First-principles data

* TiSnS2Se2 (P-3m1), at 6 GPa: rVV10 average volume per atom 20.6 Å3/atom
* InLi2 (Cmcm): vdW-DF3-opt1 average volume per atom 18.0 Å3/atom
* ordered Sn0.5Ge0.5 (P-6m2): PET-OMat-S (machine-learned potential) average volume per atom 30.0 Å3/atom
* TaNbAg3 (Cmcm): DFT (PBEsol) average volume per atom 16.8 Å3/atom
* Ni2RuW (P4/mmm): DFT-LDA average volume per atom 12.0 Å3/atom
* ZrAg4Te3S (Cm): HSE06 hybrid DFT average volume per atom 29.1 Å3/atom
* AlAgS2 (P63/mmc): r2SCAN+D4 average volume per atom 19.4 Å3/atom; vs experimental value: AlAgS2 (P3m1): volume 18.14 Å³/atom (diffraction)
* alpha-SnS (Pnma), pressurized to 4.5 GPa: r2SCAN+rVV10 average volume per atom 22.1 Å3/atom; vs experimental value: SnS (Pnma) at ambient pressure: volume 24.19 Å³/atom (diffraction)
* Sc2TiSiC (P4/mmm): DFT (PBEsol) average volume per atom 15.7 Å3/atom
* cubic antiperovskite SnSr3O, biaxial ε_∥ = -1.2%, (001) plane: r2SCAN+SOC average volume per atom 26.8 Å3/atom
* PbScAgO4 (I-4): r2SCAN meta-GGA average volume per atom 18.6 Å3/atom
* MgCdO2 (I-42d), at 12 GPa: DFT (PBEsol) average volume per atom 11.6 Å3/atom
* half-Heusler ZnLiAs (F-43m), under uniaxial strain of +2% in the [110] direction: WC average volume per atom 17.3 Å3/atom
* HfSn2GeO8 (Cmm2): DFT (PBEsol) average volume per atom 11.6 Å3/atom
* ZrCu4S4 (I-42m): PET-OMAD-S+D3(BJ) (machine-learned potential) average volume per atom 17.1 Å3/atom
* Cu4Zn5 (I4/mmm), pressurized to 12 GPa: DFT (PBEsol) average volume per atom 11.6 Å3/atom